Calculated properties

[r²SCAN] LiPSO6 (space group P1, triclinic): density = 2.40 g/cm³, energy above competing phases = 60 meV/atom, cohesive energy = 4.62 eV/atom
[r2SCAN+rVV10] GeAsSe (space group Pnna, orthorhombic): volume = 25.7 Å³/atom; vs experiment: volume 24.94 Å³/atom (diffraction)
[GW (G0W0@r2SCAN)] GaGeTe (space group R-3m, rhombohedral), start: r²SCAN: calculated band gap = 1.10 eV
[DD-r2SCANH with spin-orbit coupling] InPaF6 (space group R-3m, rhombohedral): calculated band gap = 5.42 eV
[r²SCAN] BaMn2Te3 (space group Cmcm, orthorhombic): formation energy = -1.06 eV/atom
[r²SCAN] LiRh4SbAs2 (space group P4/mmm): volume = 17.3 Å³/atom
[r²SCAN] Zr2Ni2Sn (space group P4/mbm, tetragonal): bulk modulus = 146 GPa
[r²SCAN] LiNi(SO4)F (space group P-1): net magnetic moment = 0.00 μB/atom
[r²SCAN] Mg2Sn5 (space group I-4m2, tetragonal): formation energy = 0.06 eV/atom
[r2SCAN+rVV10] rhombohedral double perovskite Ba2BiSbO6: formation energy = -2.32 eV/atom
[r2SCAN+U fit to orders] MnGa4O8 (space group C2/m, monoclinic): magnon bandwidth by the fit to orders = 32 meV, Curie-Weiss temperature by the fit to orders = 94 K, spin-wave stiffness by the fit to orders = 12 meV Å²
[r²SCAN] Ti5S8 (space group C2/m): formation energy = -1.61 eV/atom
[HSEsol] BaMgTe2 (space group I-42d): net magnetic moment = 0.00 μB/atom
[r²SCAN] LiAuSb (space group F-43m, cubic): density = 8.36 g/cm³, energy above competing phases = 68 meV/atom, cohesive energy = 2.86 eV/atom, states at Fermi level = 0.40 per eV per atom
[PBE] Ta2WNi2B (space group Cmcm, orthorhombic): formation energy = -0.41 eV/atom
[r2SCAN+rVV10] AlSeBr7 (space group R3m, rhombohedral): density = 3.47 g/cm³, energy above competing phases = 39 meV/atom, cohesive energy = 2.49 eV/atom